crystal; symmetry; system; functional; cell volume per atom [Å³/atom]; experiment
HfNbSe8TaZr; No. 6; 2 + 2 superlattice; rev-vdW-DF2; 23.1; -
HfN6Nb2Ti2Zr; No. 156; 2 + 2 superlattice; AM05; 10.5; -
GeS2Se2Sn; No. 156; 1 + 1 superlattice; PBE+D3(BJ); 22.4; -
AlAsBN; No. 187; -; PET-OMat-S+D3(BJ) (machine-learned potential); 14.9; -
hcp Cd; P63/mmc; -; GGA-PBE; 22.7; volume 21.59 Å³/atom (diffraction)
Au3CuSn4; P2/m; -; PET-OMAD-S (machine-learned potential); 21.5; -
CN2NbTaV; No. 38; 1 + 1 superlattice; r²SCAN; 10.9; -
Al2Ga2P2AsSb; Cm; 2 + 2 superlattice; GGA-PBEsol; 22.9; -
AlCuNi; No. 107; -; MACE-MPA-0 (machine-learned potential); 12.1; -
Co2Pd2BiSbAs2; Pmm2; 2 + 2 superlattice; PET-OMat-S (machine-learned potential); 18.0; -
BrClLi2; No. 166; 1 + 1 superlattice; revPBE+D3(BJ); 17.5; -
AlGaP2; No. 115; 1 + 1 superlattice; GGA-PBE; 20.9; -
O4SnTi; No. 65; 1 + 1 superlattice; rigid-ion Morse (force field); 11.2; -
Hf2CN; P4/nmm; 2 + 2 superlattice; GGA-PBE; 12.1; -
CuAu-I AlAs2Ga; -; -; MACE-MPA-0+D3(BJ) (machine-learned potential); 22.9; -
OsRu; No. 164; 2 + 2 superlattice; PET-OMat-S (machine-learned potential); 14.1; -
N3Nb2Ta; No. 8; -; MACE-MPA-0 (machine-learned potential); 10.9; -
Al2GaInN4; No. 156; 2 + 2 superlattice; PET-OMAD-S+D3(BJ) (machine-learned potential); 11.7; -
CGe2Si2Sn; No. 44; -; GGA-PBE; 19.8; -
HfTiPdZn; P4mm; 3 + 3 superlattice; GGA-PBEsol; 16.3; -
CaCo2O4Sr; No. 123; 1 + 1 superlattice; GGA-PBE; 12.5; -
MoTaW6; No. 166; 2 + 2 superlattice; GGA-PBE; 16.3; -
stannite Cu2MnSe4Sn; -; -; PET-OMat-S (machine-learned potential); 24.2; -
rhombohedral NiS; -; -; GGA-PBEsol; 13.2; volume 14.02 Å³/atom (diffraction)
AlB2N4Sc; No. 156; 3 + 3 superlattice; GGA-PBEsol; 9.0; -
PbSSeSn; No. 123; -; PET-OMat-S (machine-learned potential); 27.6; -
CHf4N3; No. 12; -; PET-OMat-S (machine-learned potential); 11.9; -
GeNiPtSi; No. 6; 1 + 1 superlattice; DFT-LDA; 13.8; -
Ge3S2SeSnTe; No. 6; 2 + 2 superlattice; rev-vdW-DF2; 24.6; -
C2NbSi; No. 186; -; GGA-PBEsol; 12.1; -
face-centered cubic Cu; -; -; GGA-PBE; 12.0; volume 11.81 Å³/atom (diffraction)
C4HfY; No. 47; -; GGA-PBEsol; 10.1; -